Simulation summary

formula; symmetry; system; expt.; theory; remark; highest Γ-point phonon frequency [cm^-1]
HgZnO₂; C2/c; (001) plane strained biaxially by -1.5%; -; GGA-PBEsol; without LO-TO splitting; 613
InAgMg₂Se₄; I-42m; (100) plane strained biaxially by +1.5%; -; GGA-PBEsol; without LO-TO splitting; 276
BiSnIn₂Ag; P3m1; -; -; HISS; without LO-TO splitting; 132
Mg₃Sr₂O₅; Immm; under uniaxial strain of +1.6% in the [001] direction, other dimensions fixed; -; HSE; without LO-TO splitting; 580
CdSr₂AsSb; Cmc2₁; -; -; GGA-PBEsol; without LO-TO splitting; 169
TiSc₂N; Immm; -; -; HSE; without LO-TO splitting; 553
Nb2C; P-3m1; -; -; GGA-PBEsol; without LO-TO splitting; 635
BiInO3; Pna21; +1.5% biaxial strain in the (010) plane, other dimensions held; -; r²SCAN; without LO-TO splitting; 577
COTe; R3m; -; -; r²SCAN+D3(BJ); without LO-TO splitting; 1975
PtNiAgAl3; P4mm; on the lattice of PtNiCuAl3; -; GGA-PBEsol; without LO-TO splitting; 422
InNbO4; Cmcm; -; InNbO4 (P2/c): highest zone-centre phonon 817 cm⁻¹ (powder, Raman spectroscopy); r²SCAN; without LO-TO splitting; 905
In3Al2As3Sb2; R3m; +1.5% biaxial strain in the (10-10) plane; -; MACE-MPA-0 (machine-learned potential); without LO-TO splitting; 316
AgAuZrHf; P4mm; -; -; PET-MAD-S 1.6 (machine-learned potential); without LO-TO splitting; 185
Ca5Sb2OTe; P4/mmm; -; -; HSE; without LO-TO splitting; 355
wurtzite cadmium(II) telluride; P6₃mc; (11-20) plane strained biaxially by +1%; unstrained CdTe (F-43m): highest zone-centre phonon 141 cm⁻¹ (Raman scattering); r²SCAN; without LO-TO splitting; 138
Hg3MgSe4; R3m; -; -; GGA-PBEsol; without LO-TO splitting; 277